vanadyl molybdate (VMoO5) (P4/n, tetragonal)
functional: LDA
remark: doubtful: the moment doesn't fit the electron count, so bands are partly filled on this k-mesh
largest local magnetic moment (spin contribution): 0.563 μ_B
lab value: ordered moment 0.41 μB (for V, 2 K, neutron powder diffraction)

BaB2VO6 (R-3, rhombohedral), Ge on the B site (Ge(B)), 1 in 8
functional: r2SCAN
remark: doubtful: the run may have ended in a false, metastable or unconverged electronic or spin state
largest local magnetic moment (spin contribution): 1.351 μ_B

Co2Se3, (0001) film, about 10 Å thick, with Cr for the outermost Co
functional: PBEsol+SOC
remark: doubtful: a label or description may not fit the structure that was computed
largest local magnetic moment (spin contribution): 2.576 μ_B

CsYMnBr6 (P312), (11-20) surface, 14.0 Å film
functional: HISS
largest local magnetic moment (spin contribution): 4.705 μ_B

FeCuAs2O6 (R3, rhombohedral)
functional: HSE06
remark: doubtful: the cells may be in different spin or electronic states, so their differences needn't come from the stated change
largest local magnetic moment (spin contribution): 3.911 μ_B

manganese hafnium zirconium sulfide (Mn2HfZr2S8) (C2/m, monoclinic)
functional: HSE06
largest local magnetic moment (spin contribution): 4.497 μ_B
ΔE_mix vs. C2/m Mn2Zr3S8 and C2/m Mn2Hf3S8: -1.984 meV per atom

barium tungsten oxide (Ba3W2O9) (R-3c, rhombohedral), Ir on the W site (Ir(W)), 1 in 4
functional: PBE0
remark: doubtful: differences from other cells or methods may come from unequal k-meshes, smearings or other settings
largest local magnetic moment (spin contribution): 1.260 μ_B

NaPrO2 (I41/amd)
functional: HSE06
largest local magnetic moment (spin contribution): 1.893 μ_B